Computed values

DFT (PBEsol) gives LuPt2Si (Pnma, No. 62) a bulk modulus of 178 GPa.
DFT (r2SCAN) gives trichromium dicarbide (Cmcm, No. 63) (spin-paired calculation) a bulk modulus of 327 GPa. As measured, Cr3C2 (Pnma) has a bulk modulus of 292 GPa (powder, synchrotron XRD in a diamond anvil cell to 44.5 GPa).
DFT (r2SCAN) gives V3Zn3N (Fd-3m, No. 227) a bulk modulus of 185 GPa.
DFT (r2SCAN) predicts that Ba6GeO8 (Fm-3m, No. 225) has a bulk modulus of 82 GPa.
r²SCAN+D4 gives C2O (Cmcm) a bulk modulus of 130 GPa.
DFT (r2SCAN) gives Ta5Al3C (P6_3/mcm, No. 193) a bulk modulus of 198 GPa.
DFT (r2SCAN) gives Ca3Ir2Ga2 (Pbcm, No. 57) a bulk modulus of 70 GPa.
DFT (PBEsol) gives TiSnSb (Fddd, No. 70) a bulk modulus of 95 GPa.
r²SCAN+U predicts that Ba16Co15TiO48 (P-1, No. 2) has a bulk modulus of 93 GPa.
DFT (r2SCAN) predicts that NbRh3Al2 (P4/mmm, No. 123) has a bulk modulus of 225 GPa.
r²SCAN+rVV10 predicts that CdAlAsSe (R3m) has a bulk modulus of 53 GPa.
DFT (r2SCAN) gives Mn2Co3Si (Cmmm, No. 65) a bulk modulus of 210 GPa.
r²SCAN+rVV10 gives dicesium nickel ferrocyanide (Fm-3m, No. 225) a bulk modulus of 68 GPa.
DFT (r2SCAN) predicts that Fe3PtSb8 (P2/m, No. 10) has a bulk modulus of 76 GPa.
r²SCAN+U predicts that Mg14FeSnSi8O32 (P-1, No. 2) has a bulk modulus of 128 GPa.
DFT (PBEsol) gives LiPdAl2 (Fm-3m, No. 225) a bulk modulus of 114 GPa.
DFT (r2SCAN) gives Bi2InO4F (P2/m, No. 10) a bulk modulus of 91 GPa.
DFT (r2SCAN) predicts that Sc3RuSi3 (Pnma, No. 62) has a bulk modulus of 127 GPa.
DFT (r2SCAN) predicts that TmMoO4 (P-1, No. 2) has a bulk modulus of 117 GPa.
DFT (r2SCAN) predicts that La3Pt4Al4 (Immm, No. 71) has a bulk modulus of 111 GPa.
r²SCAN+U gives Ba4MnTiO8 (Cmmm, No. 65) a bulk modulus of 112 GPa.
DFT (r2SCAN) gives Sr7Pa4WF44 (P1, No. 1) a bulk modulus of 28 GPa.
DFT (r2SCAN) gives NaNi3O5 (Pnma, No. 62) a bulk modulus of 131 GPa.
DFT (r2SCAN) predicts that Ni5Cu3 (R-3m, No. 166) has a bulk modulus of 196 GPa.
r²SCAN+rVV10 predicts that NiRh2Zn3 (P-3m1) has a bulk modulus of 195 GPa.
DFT (r2SCAN) gives GdTa3O9 (P2_1/m, No. 11) a bulk modulus of 148 GPa.
DFT (r2SCAN) predicts that Zr7TcO16 (P1, No. 1) has a bulk modulus of 156 GPa.
r²SCAN+rVV10 predicts that CuGa3As2Te2 (P-4m2, No. 115) has a bulk modulus of 66 GPa.
DFT (r2SCAN) predicts that EuGaSn (P6_3/mmc, No. 194) has a bulk modulus of 46 GPa.
DFT (r2SCAN) gives PrAg8Al4 (I4/mmm) a bulk modulus of 99 GPa.
DFT (r2SCAN) predicts that Ba8BiRh7F40 (P-1, No. 2) has a bulk modulus of 39 GPa.
DFT (r2SCAN) gives Ba2ZnSe3 (Pnma) a bulk modulus of 39 GPa.